Simulation summary

Formula  Symmetry  measured  Method  Remark  Volume [Å³/atom]
Ag5PdSn2  R3m  -  PBEsol  -  17.8
Ba3CaS4  Pmma  -  PBEsol  -  29.7
MgCd4S4Se  Imm2  -  PBEsol  -  25.0
InYPd5AsP  P4mm  -  r2SCAN  -  16.8
CrC2  P6/mmm  -  LDA  not the ground state; doubtful: it relaxed to a cell whose proportions differ from the given one's by over 8%  7.7
c-silicon  -  volume = 20.02 Å³/atom (298 K, diffraction)  LDA  -  19.9
Sc6CuAuAl4  I4/mmm  -  PBEsol  -  18.5
Bi2YS4Cl  C2/m  -  PET-OMAD-S (machine-learned potential)  -  23.5